We ran BEEF-vdW, with its ensemble's spread on orthorhombic Ag2SO4 and found that its ΔH_f is -0.87 eV atom⁻¹. When it is measured, the formation enthalpy is -170.5 kcal/mol (II, 298 K).
We ran LDA on MoF5 (space group C2/m, No. 12) and found that its ΔH_f is -2.64 eV atom⁻¹. As measured, it has a formation enthalpy of -1387 kJ/mol (alkaline hydrolysis calorimetry).